Calculated properties

SrKCl3 (No. 148) / r2SCAN+rVV10 / volume per atom 33 Å3/atom
AgTaF6 (P42/mcm) / HSE06 hybrid DFT / computed lowest direct bandgap 5.56 eV
Cu4ScSi (No. 216) / r2SCAN meta-GGA / volume per atom 13 Å3/atom
Sc2MgS4 (No. 227) / r2SCAN meta-GGA / computed lowest direct bandgap 1.99 eV; vs experiment: band gap 3.0 eV (powder, 300 K, optical)
Pb2NaRbSe3 (No. 2) / r2SCAN+rVV10 / computed energy band gap 1.3 eV
NaSbSe2 (No. 15) / HSEsol / net spin moment 0.0 μB per atom
TiLiSi2O6 (No. 15) / r2SCAN meta-GGA / volume per atom 11 Å3/atom
Hf3EuLaN5 (No. 160) / r2SCAN meta-GGA (remark: the magnetic order is undecided) / maximum local magnetic moment 6.54 Bohr magnetons / magnetization 0.59 T / modulus of the electron spin polarization P(EF) 27 % / FM stabilisation energy against the most favourable competing order 3 meV per magnetic atom
Mo2BaK2O8 (No. 166) / r2SCAN meta-GGA / volume per atom 17 Å3/atom
Mo2S3 (P21/m) / r2SCAN meta-GGA / formation enthalpy -0.8 eV per atom; vs experiment: formation enthalpy -407.1 kJ/mol
stillwellite (CeSiBO5) (No. 144) / r2SCAN+U / ρ_calc 4.73 g/cc / signed distance to the hull of all other phases (positive above) -24 meV/atom; vs experiment: density 4.61 g/cm³ (stillwellite)
PbCl2-type EuCl2 / r2SCAN+rVV10 / net spin moment 2.3 μB per atom
Fe6ScGe4As2 (No. 191) / DFT (PBE) / ρ_calc 7.46 g/cc / signed distance to the hull of all other phases (positive above) 84 meV/atom / energy of cohesion 4.44 eV per atom / density of states at the Fermi energy 0.63 per eV per atom
FeSn3 (Cmce) / DFT (PBE) / formation enthalpy 0.1 eV per atom
BeAu2 (No. 139) / r2SCAN meta-GGA / shear modulus 30 GPa / elastic modulus 85 GPa
CaNi2Cd2Zn (P6/mmm) / r2SCAN meta-GGA / formation enthalpy -0.2 eV per atom